Zn3BeSe4 (I-42m) by r2SCAN -> Raman shift Δν̃ of the most intense peak 111 cm-1, percent of the area under the Raman spectrum due to the strongest band 21, scattering efficiency of the strongest Raman line 120 ×10⁻⁹ per cm per sr, combined scattering efficiency of all Raman-active modes 560 ×10⁻⁹ per cm per sr, mean optical dielectric constant 6.18
trigonal CaLaIrO6 (P-31c, No. 163) by r2SCAN (remark: has imaginary modes; may be too low, without LO-TO splitting) -> high-frequency edge of the phonon DOS 752 cm-1
rhombohedral TlNdS2 (R-3m, No. 166) by r2SCAN+rVV10 -> vibrational Helmholtz energy A_vib at 50 K 24 meV per atom, vibrational Helmholtz energy A_vib at 100 K 18 meV per atom, vibrational Helmholtz energy A_vib at 200 K -9 meV per atom, vibrational Helmholtz energy A_vib at 298 K -46 meV per atom, vibrational Helmholtz energy A_vib at 600 K -204 meV per atom, vibrational Helmholtz energy A_vib at 1000 K -473 meV per atom
PtSc6O12 (R-3), at 600 K by r2SCAN -> median free path ℓ of the phonons that carry heat 5.0 nm, median group velocity vg of the heat carriers 3.4 km/s, thermal-conductivity-weighted median phonon lifetime 1.4 ps
LaMoO4 (I41/a) by r2SCAN+U and HSE06 -> ε_inf 4.44, ionic dielectric constant 17.3, refractive index 2.11, birefringence 0.028, electronic zero-frequency reflectivity R(0) 0.127, electronic polarizability volume 10.9 Å³ per formula unit
monoclinic ordered Hg0.5Cd0.5Se (Cm, No. 8) by r2SCAN + spin-orbit coupling (remark: The undoped crystal's own electrons and holes change the coefficient by 10 μV/K or more up to 10¹⁹ per cm³ at 300 K, up to 10¹⁹ at 600 K and up to 10²⁰ at 900 K, and the second set's often at heavier doping and lower temperature too. Those values, of which some even have their sign reversed, hang on the gap, and on giving electrons and holes the same relaxation time. r2SCAN usually makes a gap too narrow. HSE06 gives these bands a gap of 0.54 eV) -> thermopower S at room temperature (undoped, direction of third-highest electrical conductivity) -134 μV/K, thermopower S at 600 K (undoped, direction of third-highest electrical conductivity) -99 μV/K, thermopower S at 900 K (undoped, direction of third-highest electrical conductivity) -85 μV/K
tetragonal SrO2 (I4/mmm, No. 139), hole carriers by HSE06 + spin-orbit coupling -> Seebeck coefficient at 600 K and a carrier concentration of 1e+18 cm⁻³ 804 μV/K, Seebeck coefficient at 600 K and a carrier concentration of 1e+19 cm⁻³ 606 μV/K, Seebeck coefficient at 600 K and a carrier concentration of 1e+20 cm⁻³ 409 μV/K, Seebeck coefficient at 600 K and a carrier concentration of 1e+21 cm⁻³ 221 μV/K
trigonal TiNb3V8 (P3m1, No. 156) by r2SCAN -> resistivity ρ at 300 K 120.0 μΩ·cm
orthorhombic CsBF4 (Pnma, No. 62), hole carriers by HSE06 + spin-orbit coupling (remark: The holes are so heavy that they may hop rather than move in bands, which the calculation assumes) -> peak relaxation-time-normalized power factor at room temperature 4.6 ×10¹⁰ W/(m K² s), peak relaxation-time-normalized power factor at 600 K 3.9 ×10¹⁰ W/(m K² s), peak relaxation-time-normalized power factor at 900 K 3.2 ×10¹⁰ W/(m K² s)
monoclinic HfZrTiPd4As4 (Pm, No. 6) by r2SCAN + spin-orbit coupling (remark: The undoped crystal's own electrons and holes change the coefficient by 10 μV/K or more up to 10²⁰ per cm³ at 300 K, up to 10²¹ at 600 K and up to 10²¹ at 900 K, and the second set's often at heavier doping and lower temperature too. Those values hang on the overlap, and on giving electrons and holes the same relaxation time. r2SCAN can close a real gap. HSE06 gives these bands no gap) -> intrinsic electron or hole concentration at room temperature 1.6e+20 cm^-3, intrinsic electron or hole concentration at 600 K 2.6e+20 cm^-3, intrinsic electron or hole concentration at 900 K 4.4e+20 cm^-3
rhombohedral KBS2 (R-3c, No. 167), hole carriers by r2SCAN + spin-orbit coupling -> Seebeck coefficient at room temperature and a carrier concentration of 1e+18 cm⁻³ 547 μV/K, Seebeck coefficient at room temperature and a carrier concentration of 1e+19 cm⁻³ 351 μV/K, Seebeck coefficient at room temperature and a carrier concentration of 1e+20 cm⁻³ 167 μV/K, Seebeck coefficient at room temperature and a carrier concentration of 1e+21 cm⁻³ 34 μV/K
rhombohedral Y3ScO6 (R-3, No. 148) by r2SCAN -> average linear coefficient of thermal expansion (CTE) at 1000 K 8.1 10⁻⁶/K, average linear coefficient of thermal expansion (CTE) at 1300 K 8.2 10⁻⁶/K
CaFeO2Cl (C2/m) by r2SCAN+U -> magnetic moment 0.00 μB/atom
x-Ca2SiO4 (P21/c, No. 14), hole carriers by r2SCAN + spin-orbit coupling (remark: The holes are so heavy that they may hop rather than move in bands, which the calculation assumes) -> Seebeck coefficient at room temperature and a carrier concentration of 1e+18 cm⁻³ 769 μV/K, Seebeck coefficient at room temperature and a carrier concentration of 1e+19 cm⁻³ 571 μV/K, Seebeck coefficient at room temperature and a carrier concentration of 1e+20 cm⁻³ 372 μV/K, Seebeck coefficient at room temperature and a carrier concentration of 1e+21 cm⁻³ 168 μV/K
hexagonal Ca5P3F (P63/mcm, No. 193), hole carriers by HSE06 + spin-orbit coupling -> Seebeck coefficient at 900 K and a carrier concentration of 1e+18 cm⁻³ 459 μV/K, Seebeck coefficient at 900 K and a carrier concentration of 1e+19 cm⁻³ 266 μV/K, Seebeck coefficient at 900 K and a carrier concentration of 1e+20 cm⁻³ 107 μV/K
trigonal DyAl3Cl12 (P3112, No. 151) by r2SCAN+rVV10 and r2SCAN -> centre of the most intense infrared absorption band 578 cm-1, intensity of the strongest infrared line 476 km/mol, total infrared absorption intensity 2935 km/mol, ωLO,max 590 cm-1
kotulskite (PdTe) (P63/mmc) by r2SCAN -> 298 K rms displacement ⟨u_c²⟩^(1/2) of palladium atoms 0.093 Å, u_rms,⊥c(Pd, 298 K) 0.115 Å, 298 K rms displacement ⟨u_c²⟩^(1/2) of tellurium atoms 0.111 Å, u_rms,⊥c(Te, 298 K) 0.093 Å
tetragonal La2Ag2O2SeS (P4mm, No. 99) by r2SCAN -> largest longitudinal component of the piezoelectric stress tensor in any direction 0.19 C m⁻², largest longitudinal piezoelectric modulus d 2.6 pC/N, largest piezoelectric shear constant d 6.2 pC/N, magnitude of the hydrostatic piezoelectric strain constant 0.8 pC/N, longitudinal g_max 12.5 mV m/N, highest electromechanical coupling constant K² (thickness mode) 0.1 %
rhombohedral Li3Sc3ZrSe8 (R-3m, No. 166) by r2SCAN -> 298 K rms displacement ⟨u_c²⟩^(1/2) of lithium atoms 0.175 Å, u_rms,⊥c(Li, 298 K) 0.191 Å, 298 K rms displacement ⟨u_c²⟩^(1/2) of scandium atoms 0.111 Å, u_rms,⊥c(Sc, 298 K) 0.089 Å, 298 K rms displacement ⟨u_c²⟩^(1/2) of zirconium atoms 0.120 Å, u_rms,⊥c(Zr, 298 K) 0.093 Å
orthorhombic K2LaCl5 (Pnma, No. 62) by r2SCAN+rVV10 -> rms vibrational amplitude of K in the a direction at 298 K 0.154 Å, rms displacement of K along the b axis at 298 K 0.146 Å, 298 K rms displacement ⟨u_c²⟩^(1/2) of potassium atoms 0.159 Å, rms vibrational amplitude of La in the a direction at 298 K 0.128 Å, rms displacement of La along the b axis at 298 K 0.101 Å, 298 K rms displacement ⟨u_c²⟩^(1/2) of lanthanum atoms 0.114 Å
Na3CoO3 (P-1), at 300 K by r2SCAN+U -> lattice component of thermal conductivity (κl) 3.0 W m⁻¹ K⁻¹, kL (no isotope scattering) 3.0 W m⁻¹ K⁻¹, lattice thermal conductivity κL for 100 nm grains 2.4 W m⁻¹ K⁻¹, phononic thermal diffusivity 1.2 mm²/s, CV 2.56 MJ/(m³ K), anharmonic phonon linewidth as a percentage of phonon frequency (weighted by heat capacity) 3.6
Mn2WSe4 (P1), at 600 K by r2SCAN -> lattice component of thermal conductivity (κl) 1.5 W m⁻¹ K⁻¹, kL (no isotope scattering) 1.5 W m⁻¹ K⁻¹, lattice thermal conductivity κL for 100 nm grains 1.1 W m⁻¹ K⁻¹, phononic thermal diffusivity 0.79 mm²/s, CV 1.86 MJ/(m³ K), anharmonic phonon linewidth as a percentage of phonon frequency (weighted by heat capacity) 3.8
rhombohedral Ga7S10 (R32, No. 155), 600 K by r2SCAN -> lattice component of thermal conductivity (κl) 2.4 W m⁻¹ K⁻¹, kL (no isotope scattering) 2.4 W m⁻¹ K⁻¹, lattice thermal conductivity κL for 100 nm grains 1.4 W m⁻¹ K⁻¹, phononic thermal diffusivity 1.4 mm²/s, CV 1.77 MJ/(m³ K), anharmonic phonon linewidth as a percentage of phonon frequency (weighted by heat capacity) 2.4
SrAg2GeSe4 (I222), electrons by r2SCAN + spin-orbit coupling (remark: The undoped crystal's own electrons and holes change the coefficient by 10 μV/K or more up to 10¹⁹ per cm³ at 600 K and up to 10¹⁹ at 900 K, and the second set's often at heavier doping and lower temperature too. Those values hang on the gap, and on giving electrons and holes the same relaxation time. r2SCAN usually makes a gap too narrow. HSE06 gives these bands a gap of 0.73 eV) -> maximum PF/τ at room temperature with a Seebeck coefficient of at least 100 μV/K in magnitude 4.6 ×10¹⁰ W/(m K² s), maximum PF/τ at 600 K with a Seebeck coefficient of at least 100 μV/K in magnitude 14 ×10¹⁰ W/(m K² s)
rhombohedral Ba4Nb2WO12 (R3m, No. 160), n-type conduction by r2SCAN + spin-orbit coupling -> Seebeck coefficient at room temperature and a carrier concentration of 1e+18 cm⁻³ -546 μV/K, Seebeck coefficient at room temperature and a carrier concentration of 1e+19 cm⁻³ -349 μV/K, Seebeck coefficient at room temperature and a carrier concentration of 1e+20 cm⁻³ -165 μV/K, Seebeck coefficient at room temperature and a carrier concentration of 1e+21 cm⁻³ -83 μV/K
tetragonal PdAlCrO6 (P42nm, No. 102) by r2SCAN -> 1D u_rms(Pd) at 298 K 0.045 Å, 1D u_rms(Al) at 298 K 0.059 Å, 1D u_rms(Cr) at 298 K 0.054 Å, 1D u_rms(O) at 298 K 0.065 Å
hexagonal KAuTe (P63/mmc, No. 194) by r2SCAN+rVV10 -> V/N 30.4 Å3/atom [experiment: volume = 30.36 Å³/atom (diffraction)]
monoclinic Na2Sb4O7 (C2/c, No. 15), 300 K by r2SCAN -> frequency below which phonons contribute 50% of κL 29 cm-1, frequency below which phonons contribute 90% of κL 167 cm-1
rhombohedral COS (R3m, No. 160) by r2SCAN and r2SCAN+rVV10 -> ε(0) 2.7
Li2CuSb (F-43m) by r2SCAN (remark: signs depend on the cell's orientation) -> d14 coefficient for second-harmonic generation 139 pm/V
BaSr2S3 (P-3m1), at 600 K by r2SCAN+rVV10 -> 50% quantile of the κL-weighted phonon frequency distribution for a 100 nm grain size 67 cm-1, 90% quantile of the κL-weighted phonon frequency distribution for a 100 nm grain size 139 cm-1
monoclinic KHoP4O12 (C2/c, No. 15), 300 K by r2SCAN -> 50% quantile of the κL-weighted phonon frequency distribution for a 100 nm grain size 63 cm-1, 90% quantile of the κL-weighted phonon frequency distribution for a 100 nm grain size 463 cm-1